Simulation summary

compound & symmetry & experimental value & theory & result \\
\hline
BaCaAgZn & Amm2 & - & r2SCAN & field gradient Vzz (Ba) -1.75 ×10²¹ V/m²; field gradient's asymmetry (Ba) 0.47; quadrupole coupling size (Ba) 9.98 MHz; highest NQR line (Ba) 5.17 MHz; field gradient Vzz (Ca) 1.37 ×10²¹ V/m²; field gradient's asymmetry (Ca) 0.72 \\
NiRu2Ir2 & C2/c & - & r2SCAN & field gradient Vzz (Ni) 0.52 ×10²¹ V/m²; field gradient's asymmetry (Ni) 0.85; quadrupole coupling size (Ni) 2.03 MHz; highest NQR line (Ni) 1.13 MHz; field gradient Vzz (Ru) -2.01 ×10²¹ V/m²; field gradient's asymmetry (Ru) 0.26 \\
hexagonal FrNiI$_{3}$ & P6$_{3}$/mmc, #194 & - & r2SCAN+U+rVV10 & field gradient Vzz (I) -27.2 ×10²¹ V/m²; field gradient's asymmetry (I) 0.55; quadrupole coupling size (I) 452 MHz; highest NQR line (I) 129 MHz \\
orthorhombic silver(I) chromate & - & field gradient asymmetry = 0.28 (for Cr, at 295 K, by nuclear magnetic resonance), quadrupole coupling = 4.1 MHz (for Cr, for ⁵³Cr, at 295 K, by nuclear magnetic resonance) & r2SCAN & field gradient Vzz (Cr) -0.90 ×10²¹ V/m²; field gradient's asymmetry (Cr) 0.19; quadrupole coupling size (Cr) 3.27 MHz; highest NQR line (Cr) 1.65 MHz \\
scheelite-type calcium tungsten oxide & - & - & r2SCAN & field gradient Vzz (O) 2.42 ×10²¹ V/m²; field gradient's asymmetry (O) 0.46; quadrupole coupling size (O) 1.50 MHz; highest NQR line (O) 0.432 MHz \\
tetragonal Y$_{5}$Al$_{2}$Bi & I4/mcm, #140 & - & r2SCAN & field gradient Vzz (Al) -1.71 ×10²¹ V/m²; field gradient's asymmetry (Al) 0.22; quadrupole coupling size (Al) 6.06 MHz; highest NQR line (Al) 1.80 MHz; field gradient Vzz (Bi) -18.7 ×10²¹ V/m²; field gradient's asymmetry (Bi) 0.00 \\
AcPaMoO6 & Pc & - & r2SCAN & field gradient Vzz (Ac) -13.7 ×10²¹ V/m²; field gradient's asymmetry (Ac) 0.84; field gradient Vzz (Mo) 7.06 ×10²¹ V/m²; field gradient's asymmetry (Mo) 0.82; quadrupole coupling size (Mo) 3.75 MHz; highest NQR line (Mo) 1.02 MHz \\
tetragonal Ca$_{2}$NiRh$_{4}$As$_{3}$ & P-4m2, #115 & - & r2SCAN & field gradient Vzz (Ca) -0.70 ×10²¹ V/m²; field gradient's asymmetry (Ca) 0.21; quadrupole coupling size (Ca) 0.689 MHz; highest NQR line (Ca) 0.147 MHz; field gradient Vzz (Ni) 1.72 ×10²¹ V/m²; field gradient's asymmetry (Ni) 0.00 \\
monoclinic CuCrF$_{5}$ & C2/c, #15 & - & r2SCAN+U & field gradient Vzz (Cu) 25.8 ×10²¹ V/m²; field gradient's asymmetry (Cu) 0.02; quadrupole coupling size (Cu) 137 MHz; highest NQR line (Cu) 68.6 MHz; field gradient Vzz (Cr) 3.25 ×10²¹ V/m²; field gradient's asymmetry (Cr) 0.80 \\
marcasite-type sodium superoxide & - & - & r2SCAN & field gradient Vzz (Na) -0.61 ×10²¹ V/m²; field gradient's asymmetry (Na) 0.42; quadrupole coupling size (Na) 1.54 MHz; highest NQR line (Na) 0.793 MHz; field gradient Vzz (O) -25.8 ×10²¹ V/m²; field gradient's asymmetry (O) 0.81 \\
hexagonal Ni$_{7}$Pd & P-6m2, #187 & - & r2SCAN & field gradient Vzz (Pd) -0.86 ×10²¹ V/m²; field gradient's asymmetry (Pd) 0.00; quadrupole coupling size (Pd) 13.8 MHz; highest NQR line (Pd) 4.14 MHz \\
tetragonal Mn$_{2}$Co$_{2}$Ni$_{2}$InAl & P-4m2, #115 & - & r2SCAN & field gradient Vzz (Co) -0.67 ×10²¹ V/m²; field gradient's asymmetry (Co) 0.37; quadrupole coupling size (Co) 6.82 MHz; highest NQR line (Co) 1.44 MHz; field gradient Vzz (Ni) 0.24 ×10²¹ V/m²; field gradient's asymmetry (Ni) 0.97 \\
monoclinic Ba$_{2}$Ag$_{2}$CuZnF$_{14}$ & C2/c, #15 & - & r2SCAN+U & field gradient Vzz (Cu) -22.1 ×10²¹ V/m²; field gradient's asymmetry (Cu) 0.26; quadrupole coupling size (Cu) 117 MHz; highest NQR line (Cu) 59.4 MHz; field gradient Vzz (Zn) 3.05 ×10²¹ V/m²; field gradient's asymmetry (Zn) 0.46 \\
triclinic KAgSn$_{2}$Br$_{6}$ & P1, #1 & - & r2SCAN+rVV10 & field gradient Vzz (K) 0.99 ×10²¹ V/m²; field gradient's asymmetry (K) 0.51; quadrupole coupling size (K) 1.45 MHz; highest NQR line (K) 0.756 MHz; field gradient Vzz (Ag) 5.78 ×10²¹ V/m²; field gradient's asymmetry (Ag) 0.48 \\
orthorhombic Nb$_{2}$Te$_{3}$O$_{11}$ & P2$_{1}$2$_{1}$2, #18 & - & r2SCAN & field gradient Vzz (Nb) -3.52 ×10²¹ V/m²; field gradient's asymmetry (Nb) 0.32; quadrupole coupling size (Nb) 27.3 MHz; highest NQR line (Nb) 4.51 MHz \\
orthorhombic Cs$_{2}$SrCdSb$_{2}$ & Pmc2$_{1}$, #26 & - & r2SCAN+rVV10 & field gradient Vzz (Sr) 1.76 ×10²¹ V/m²; field gradient's asymmetry (Sr) 0.27; quadrupole coupling size (Sr) 13.0 MHz; highest NQR line (Sr) 2.15 MHz; field gradient Vzz (Cd) -3.96 ×10²¹ V/m²; field gradient's asymmetry (Cd) 0.86 \\
Ca3YAu4 & Im-3m & - & r2SCAN & field gradient Vzz (Ca) -0.64 ×10²¹ V/m²; field gradient's asymmetry (Ca) 0.00; quadrupole coupling size (Ca) 0.633 MHz; highest NQR line (Ca) 0.136 MHz; field gradient Vzz (Y) 0.00 ×10²¹ V/m² \\
monoclinic LiHoO$_{2}$ & P2$_{1}$/c, #14 & - & r2SCAN & field gradient Vzz (Li) 0.36 ×10²¹ V/m²; field gradient's asymmetry (Li) 0.91; quadrupole coupling size (Li) 0.346 MHz; highest NQR line (Li) 0.195 MHz \\
tetragonal Au$_{4}$GaGe & P4/mmm, #123 & - & r2SCAN & field gradient Vzz (Ga) -0.24 ×10²¹ V/m²; field gradient's asymmetry (Ga) 0.00; quadrupole coupling size (Ga) 1.01 MHz; highest NQR line (Ga) 0.506 MHz; field gradient Vzz (Ge) 0.42 ×10²¹ V/m²; field gradient's asymmetry (Ge) 0.00 \\
monoclinic IrV$_{2}$Te$_{6}$ & C2/m, #12 & - & r2SCAN & field gradient Vzz (V) 4.21 ×10²¹ V/m²; field gradient's asymmetry (V) 0.05; quadrupole coupling size (V) 5.29 MHz; highest NQR line (V) 1.13 MHz \\
monoclinic Sr$_{2}$Pt$_{2}$Si & C2/c, #15 & - & r2SCAN & field gradient Vzz (Sr) 9.39 ×10²¹ V/m²; field gradient's asymmetry (Sr) 0.88; quadrupole coupling size (Sr) 69.2 MHz; highest NQR line (Sr) 10.8 MHz; field gradient Vzz (Si) -1.50 ×10²¹ V/m²; field gradient's asymmetry (Si) 0.17 \\
trigonal Na$_{2}$OsF$_{6}$ & P-31m, #162 & - & r2SCAN & field gradient Vzz (Na) 0.065 ×10²¹ V/m²; field gradient's asymmetry (Na) 0.00; quadrupole coupling size (Na) 0.162 MHz; highest NQR line (Na) 0.081 MHz; field gradient Vzz (F) 14.2 ×10²¹ V/m²; field gradient's asymmetry (F) 0.36 \\
cubic Ti$_{6}$PtZn & Pm-3, #200 & - & r2SCAN & field gradient Vzz (Ti) 4.38 ×10²¹ V/m²; field gradient's asymmetry (Ti) 0.75; quadrupole coupling size (Ti) 26.1 MHz; highest NQR line (Ti) 5.26 MHz; field gradient Vzz (Zn) 0.00 ×10²¹ V/m² \\
tetragonal Sr$_{2}$MgPt$_{4}$Ge$_{3}$ & P-4m2, #115 & - & r2SCAN & field gradient Vzz (Sr) 1.99 ×10²¹ V/m²; field gradient's asymmetry (Sr) 0.52; quadrupole coupling size (Sr) 14.7 MHz; highest NQR line (Sr) 2.40 MHz; field gradient Vzz (Mg) 0.69 ×10²¹ V/m²; field gradient's asymmetry (Mg) 0.00 \\
monoclinic MgCdGe$_{2}$O$_{6}$ & C2/c, #15 & - & r2SCAN & field gradient Vzz (Mg) -2.88 ×10²¹ V/m²; field gradient's asymmetry (Mg) 0.08; quadrupole coupling size (Mg) 13.9 MHz; highest NQR line (Mg) 4.15 MHz; field gradient Vzz (Cd) 5.61 ×10²¹ V/m²; field gradient's asymmetry (Cd) 0.94 \\
monoclinic C$_{12}$H$_{8}$CoN$_{10}$ & C2/m, #12 & - & r2SCAN+rVV10 & field gradient Vzz (Co) 12.8 ×10²¹ V/m²; field gradient's asymmetry (Co) 0.07; quadrupole coupling size (Co) 130 MHz; highest NQR line (Co) 27.8 MHz \\
triclinic SrFe$_{2}$(P$_{2}$O$_{7}$)$_{2}$ & P-1, #2 & - & r2SCAN+U & field gradient Vzz (Sr) 9.89 ×10²¹ V/m²; field gradient's asymmetry (Sr) 0.78; quadrupole coupling size (Sr) 73.0 MHz; highest NQR line (Sr) 11.5 MHz \\
Sc4AuZnGa2 & R-3m & - & r2SCAN & field gradient Vzz (Zn) -0.43 ×10²¹ V/m²; field gradient's asymmetry (Zn) 0.00; quadrupole coupling size (Zn) 1.27 MHz; highest NQR line (Zn) 0.382 MHz; field gradient Vzz (Ga) -0.22 ×10²¹ V/m²; field gradient's asymmetry (Ga) 0.00 \\
tetragonal SrNi$_{2}$GeAs & I4mm, #107 & - & r2SCAN & field gradient Vzz (As) 11.9 ×10²¹ V/m²; field gradient's asymmetry (As) 0.00; quadrupole coupling size (As) 89.7 MHz; highest NQR line (As) 44.8 MHz \\
tetragonal Li$_{2}$PuAsN & I4/mcm, #140 & - & r2SCAN & field gradient Vzz (Li) -0.194 ×10²¹ V/m²; field gradient's asymmetry (Li) 0.03; quadrupole coupling size (Li) 0.188 MHz; highest NQR line (Li) 0.094 MHz; field gradient Vzz (As) 2.65 ×10²¹ V/m²; field gradient's asymmetry (As) 0.51 \\
Ti3SnH & Pm-3m & - & r2SCAN & field gradient Vzz (Ti) -3.79 ×10²¹ V/m²; field gradient's asymmetry (Ti) 0.05; quadrupole coupling size (Ti) 22.7 MHz; highest NQR line (Ti) 4.85 MHz; field gradient Vzz (Sn) 0.78 ×10²¹ V/m²; field gradient's asymmetry (Sn) 0.00 \\
monoclinic Cu$_{2}$Zn$_{6}$Al & C2/m, #12 & - & r2SCAN & field gradient Vzz (Cu) -1.13 ×10²¹ V/m²; field gradient's asymmetry (Cu) 0.39; quadrupole coupling size (Cu) 6.03 MHz; highest NQR line (Cu) 3.09 MHz; field gradient Vzz (Al) 2.06 ×10²¹ V/m²; field gradient's asymmetry (Al) 0.40 \\